Simulation summary

When Sc3ON2 in P63/mmc is calculated with DFT-r2SCAN, the mean atomic volume is 11.4 Å3/atom. We ran r2SCAN+rVV10 on PbBiO2(IO3) in Aem2 and found that its mean atomic volume is 18.2 Å3/atom. We ran DFT-HSE06 on triclinic Sr12BiTa7O32 in P1 and found that its mean atomic volume is 15.6 Å3/atom. We ran r2SCAN+rVV10 on tetragonal Cd3BeTe4 in I-42m and found that its mean atomic volume is 31.1 Å3/atom. We ran r2SCAN+rVV10 on trigonal ordered WTe0.5Se1.5 in P-3m1 and found that its mean atomic volume is 21.9 Å3/atom. When monoclinic ordered In0.5Al0.5Te in C2/c is calculated with r2SCAN+rVV10, the mean atomic volume is 33.1 Å3/atom. We ran r2SCAN+rVV10 on 2H-LiNbS2 in P63/mmc and found that its mean atomic volume is 15.7 Å3/atom. In experiments on it, the volume is 15.49 Å³/atom (diffraction). When monoclinic Li7Co(O2)8 in C2/m is calculated with r2SCANh, the mean atomic volume is 8.7 Å3/atom. When triclinic GdGa18B5N24 in P1 is calculated with DFT-r2SCAN, the mean atomic volume is 10.6 Å3/atom. When Y11AlW12O48 in Cm is calculated with r2SCAN+U, the mean atomic volume is 12.9 Å3/atom. When TlBi2Te4 in R-3m is calculated with r2SCAN+rVV10, the mean atomic volume is 33.9 Å3/atom. We ran DFT-r2SCAN on Rh2(TeO3)3 in Pnma and found that its mean atomic volume is 14.2 Å3/atom.